{"formula": "Zn₂Sn₂P₃As", "sg": "C2", "case": "+2% biaxial (010) strain at constant perpendicular cell length", "xc": "DFT-PBEsol", "calculated E_gap [eV]": 0.4}
{"formula": "cubic SrVO₃", "case": "-0.5% isotropic strain within the (110) plane", "xc": "DFT-PBE", "calculated E_gap [eV]": 0.0}
{"formula": "ordered Ga₀.₇₅Al₀.₂₅N", "sg": "Cm", "xc": "HSE06@PBE", "calculated E_gap [eV]": 3.7, "observed": "Ga0.75Al0.25N (alloy, P63mc): band gap = 3.95 eV (film, 106 nm, 300 K, spectroscopic ellipsometry)"}
{"formula": "HfZr2NbO8", "sg": "Cm", "xc": "WC", "calculated E_gap [eV]": 0.0}
{"formula": "tetragonal bismuth(III) oxyiodide", "sg": "P4/nmm", "case": "+1.6% biaxial (001) strain at constant perpendicular cell length", "xc": "DFT (LDA)", "calculated E_gap [eV]": 1.2, "observed": "unstrained BiOI (P4/nmm): band gap = 1.89 eV (298 K, indirect, optical absorption)"}
{"formula": "InBNAs", "sg": "P3m1", "case": "external pressure of 2 GPa", "xc": "rev-vdW-DF2", "calculated E_gap [eV]": 0.0}
{"formula": "Pb3ZrTi2O9", "sg": "Cmm2", "case": "+2.25% shear strain between [010] and [100]", "xc": "PBE+U", "calculated E_gap [eV]": 2.5}
{"formula": "cadmium(II) telluride (CdTe)", "xc": "PBEsol+D3(BJ)", "calculated E_gap [eV]": 0.7, "observed": "band gap = 1.45 eV (cubic)"}
{"formula": "Sc2BiAlO6", "sg": "R3", "case": "+2% uniaxial strain along [0001]", "xc": "PBE0", "calculated E_gap [eV]": 4.4}
{"formula": "cubic PbTiO3", "sg": "Pm-3m", "xc": "GW (G0W0 from PBE)", "calculated E_gap [eV]": 3.0}
{"formula": "TaCo₃", "sg": "R3̄m", "case": "external pressure of 10 GPa", "xc": "DFT-PBEsol", "calculated E_gap [eV]": 0.0}
{"formula": "PbSiC₂", "sg": "P4̄m2", "case": "in the SnSiC₂ lattice", "xc": "DFT-PBE", "calculated E_gap [eV]": 1.2}
{"formula": "high quartz (silicon(IV) oxide)", "xc": "revPBE", "calculated E_gap [eV]": 6.0, "observed": "SiO2 (amorphous): band gap = 8.9 eV (approximate)"}
{"formula": "LiCuHf₄S₈", "sg": "F4̄3m", "xc": "HSEsol", "calculated E_gap [eV]": 0.0}
{"formula": "In₆AlP₃Sb₄", "sg": "R3m", "case": "external pressure of 0.5 GPa", "xc": "HSE03", "calculated E_gap [eV]": 0.0}
{"formula": "HfSSe", "case": "two-dimensional (2D) nanosheet", "xc": "HSEsol", "calculated E_gap [eV]": 1.4}
{"formula": "Cr₂PBr₂I", "sg": "Pmm2", "case": "moments aligned ferromagnetically", "xc": "r2SCAN+rVV10", "calculated E_gap [eV]": 0.0}
{"formula": "zinc-blende boron nitride", "xc": "PBE0@PBE", "calculated E_gap [eV]": 6.5, "observed": "band gap = 6.4 eV (cubic)"}
{"formula": "ordered In₀.₂₅Ga₀.₇₅N", "sg": "Amm2", "case": "-0.5% isotropic strain within the (010) plane", "xc": "HSE06@PBE", "calculated E_gap [eV]": 1.8, "observed": "In0.25Ga0.75N (alloy, P63mc): band gap = 2.55 eV (film, 105 nm, 295 K, optical transmission)"}
{"formula": "H₂SnMoO₆", "sg": "R3̄", "xc": "hybrid DFT (HSE06)", "calculated E_gap [eV]": 2.8}
{"formula": "gamma-trigermanium tetranitride", "sg": "Fd3̄m", "xc": "hybrid DFT (HSE06)", "calculated E_gap [eV]": 3.2}
{"formula": "ordered Sc₀.₂₅Al₀.₇₅N", "sg": "Pm3̄m", "xc": "HSEsol", "calculated E_gap [eV]": 3.3}
{"formula": "NaLaHf₂O₆", "sg": "Amm2", "xc": "hybrid DFT (HSE06)", "calculated E_gap [eV]": 5.3}
{"formula": "PbNaAgSnSe₄", "sg": "C2", "case": "external pressure of 2 GPa", "xc": "HSE06@PBE", "calculated E_gap [eV]": 1.7}